Computed values

Crystal, Space group, System, Theory, Remark, Result, measured
In4Se3S, P3m1, -, PET-OMat-S+D3(BJ) (machine-learned potential), -, heat of formation -0.5 eV per atom, -
Zr3Ta2Si3, P63/mcm, -, revTPSS, -, cell volume per atom 18 Å3/atom, -
PtTiSi, "Pnma, no. 62", +2% (010) biaxial strain, PBEsol, -, unit-cell edge length a 6.428 angstrom; b lattice parameter 3.705 angstrom; length of lattice vector c 7.472 angstrom; ρ 10.12 g/cm^3; mean nearest-neighbour distance 2.484 angstrom; minimum first-shell distance around Si 2.407 angstrom, "PtTiSi (Pnma): a = 6.335, b = 3.801, c = 7.336 Å (powder XRD, on the paper's own axes)"
ordered Mg0.5Cd0.5Te, "P-4m2, no. 115", uniaxial strain ∥ [001]: -1.6%, PBEsol, -, cell volume per atom 34 Å3/atom, -
Bi2RbKF8, "P2/m, no. 10", -, PBEsol, -, frequency of the lowest Γ-point optical mode (negative values denote imaginary frequencies) 36.57 cm-1; one-third of the trace of the high-frequency dielectric tensor 2.722, -
MoVGeSi3, "Amm2, no. 38", at p = 4.5 GPa, MS2, -, electronic density of states near the Fermi level (within about 0.2 eV) 0.352 states/eV per atom, -
BiSb3Se2Te4, "Pm, no. 6", -, PET-MAD-S 1.6+D3(BJ) (machine-learned potential), -, heat of formation -0.3 eV per atom, -
AlInPSb, "P3m1, no. 156", +1.5% (11-20) biaxial strain, PBEsol, -, strain along the (11-20) plane normal -1.001 %, -
Pb2ZrSnO6, P4mm, -, revPBE, -, effective mass of electrons 0.38 m0, -
Ge2Si5C, "Pmm2, no. 25", applied [010]–[001] shear of +5.4%, rev-vdW-DF2, -, electronic density of states near the Fermi level (within about 0.2 eV) 0.043 states/eV per atom, -
MoWSe2Te2, "P3m1, no. 156", "ε_biax = +2% in the (0001) plane, all other strains zero", rev-vdW-DF2, -, effective mass of electrons 0.84 m0, -
GeBiSbSe4, I-4m2, -, PBE, -, cell volume per atom 28 Å3/atom, -
Al3Ga2P3As2, "R3m, no. 160", +0.75% (0001) biaxial strain, PBE, -, strain along the (0001) plane normal -0.341 %, -
AgLi7O4, P2/m, -, PBE, -, calculated VBM–CBM gap 2.2 eV, -
InSc4YN6, "C2/m, no. 12", -, PBEsol, without LO-TO splitting, highest phonon wavenumber at q = 0 (without LO–TO splitting) 613 cm-1, -
NbMo3, P2/m, -, SevenNet-0 (machine-learned potential), -, cell volume per atom 16 Å3/atom, -
Pt3Zn3GaSn, Amm2, -, PBEsol, doubtful: it includes the strain energy of another functional's geometry, heat of formation -0.3 eV per atom, -
ordered WSe1.5Te0.5, "Pmn21, no. 31", -, PET-OMat-S+D3(BJ) (machine-learned potential), -, heat of formation -0.4 eV per atom, -
GaBP2, "P-4m2, no. 115", "Pmm2 configuration, 67% heteroatomic pairs", r2SCAN, -, calculated VBM–CBM gap 0.7 eV, -
ZnNaMn6N2, "P4/mmm, no. 123", -, PBE, -, net magnetization 1.1 μB per atom, -
Ga2Cd3O6, "R3m, no. 160", uniaxial strain ∥ [11-20]: -3%, MACE-MPA-0 (machine-learned potential), -, ΔE vs. the undeformed cell 0.694 meV atom⁻¹; applied uniaxial stress (σ > 0 for tension) -0.506 GPa, -
Nb4TaZrN6, "P3m1, no. 156", -, PET-MAD-S 1.6 (machine-learned potential), -, bulk elastic modulus 244 GPa, -
wurtzite AlN, P63mc, -, BLYP, -, cell volume per atom 11 Å3/atom, volume 10.43 Å³/atom (diffraction)
Na3Cl2F, "I4/mmm, no. 139", lattice fixed to that of Ag3Cl2F, PBE+D3(BJ), -, calculated VBM–CBM gap 5.1 eV, -